Simulation summary

With HSE06 defect energies in mass-action equilibrium, we obtain for N/Ag co-doped Cu2O (N: 10^15 cm⁻³, Ag: 10^20.7 cm⁻³, growth temperature: 1100 °C, anion share: 0.85) a log₁₀(compensating charge density/cm⁻³) of 15.53. Calculations on CaRu3B2 (P6/mmm) with r2SCAN (remark: the magnetic order is undecided) yield a largest atom-resolved magnetic moment of 0.45 μB, a saturation magnetisation μ_0M_s of 0.24 T, a magnitude of the spin polarisation P at the Fermi energy of 48 % and a FM stabilisation energy against the most favourable competing order of 3 meV per magnetic atom. Calculations on HgCd2F6 (Immm) with HSE06 yield a calculated bandgap of 4.1 eV. With r2SCAN+rVV10, we obtain for HgAl2O(BO3)2 (R32) a ρ_calc of 4.13 g/cm^3, a formation energy with respect to competing phases of 82 meV per atom and an atomization energy per atom of 5.90 eV/atom. With r2SCAN, we obtain for Ge8H (R-3m) (nonmagnetic calculation) a cell volume per atom of 22 Å3/atom. Calculations on Ba2PdAg (Amm2) with r2SCAN yield a net spin moment of 0.0 μ_B/atom. With r2SCAN, against HSE06's band edges, we obtain for P on S's site in Li2Mg3S4 (R-3m) a donor ionization energy of 3.29 eV. Calculations on Y3O4I (Cmcm) with DD-r2SCANH with spin-orbit coupling yield a calculated bandgap of 6.3 eV. Calculations on the Ca3Mg4Si4 (100) surface (Immm) with RPBE yield an OH adsorption energy (RPBE) of -1.66 eV. With r2SCAN, we obtain for Nb2CH2 (P-3m1) a ΔHf of -0.5 eV/atom. With r2SCAN, we obtain for CoAuO2 (R-3m) a cell volume per atom of 11 Å3/atom. With r2SCAN, we obtain for LaN (I4mm) a cell volume per atom of 19 Å3/atom. When LaN (Fm-3m) is measured, the volume is 18.62 Å³/atom (diffraction). With r2SCAN+rVV10, we obtain for the Cs2PdBr4F2 (213) surface (I4/mmm) a specific surface energy of 0.2 J/m². Calculations on K vacancy in antifluorite K2Se (Fm-3m) with r2SCAN+rVV10, against HSE06's band edges yield an acceptor level position above Ev of 1.23 eV and a distance of the deepest charge transition level from the closer band edge of 1.23 eV. With VASP (PBE), we obtain for Rh/Rh(100) at 670 K and 0.1 ML/s a terrace diffusion barrier Ed of 0.800 eV, a step-descent barrier of 1.03 eV, a log10 island density (cm^-2) of 11.73, an exposed seed area fraction after 1 ML of deposition of 15.9 % and an atoms incorporated in the seed via site exchange of 0.0 %. Calculations on ilmenite-type CuVO3 (R-3) with r2SCAN yield a r2SCAN high-frequency relative permittivity of 18.14. Calculations on Ruddlesden–Popper Sr3Ti2O7 (I4/mmm) with r2SCAN yield a stabilisation energy of the self-trapped hole relative to the delocalised hole of 0.46 eV and a hole polaron level above the VBM of 1.47 eV. With our DFT code (r2SCAN), we obtain for ZnTe with As impurities at 10^19.3 cm⁻³, grown at 1000 °C under conditions corresponding to 0.3 on a scale from anion-poor (0) to anion-rich (1) (remark: in holes, at the solubility limit) a log₁₀(doping limit/cm⁻³) of 20.41. With HSE06, with the vacuum from r2SCAN+rVV10, we obtain for the YInF6 (100) surface (Pmn2_1) an ionization energy I from DFT-HSE06 of 11.04 eV and an electron affinity χ calculated with HSE06 of 3.91 eV. With r2SCAN, we obtain for the (111) surface of HfPd (Cmcm) a vacuum work function of 4.1 eV. With our DFT code (r2SCAN), we obtain for TiC on 1.8 nm HfO2 and 0.7 nm SiO2, oxygen plane with 3 N, contact plane with 4 Hf a gate threshold voltage of -0.659 V, a log₁₀(J_gate) of 0.203 A/cm², a channel sheet charge density of 22.7 10¹²/cm² and an EWF of 3.55 eV. Calculations on Al43In5N48 doped with sulfur with our DFT code (r2SCAN, Freysoldt) yield a depth of E(+/−) of -0.188 eV and an optical ionisation energy of 0.762 eV. Calculations on hexagonal Pd2Ge (P-62m) with r2SCAN yield a ΔHf of -0.5 eV/atom. With r2SCAN, we obtain for Sc2OsIr (Fm-3m) a ΔHf of -0.8 eV/atom.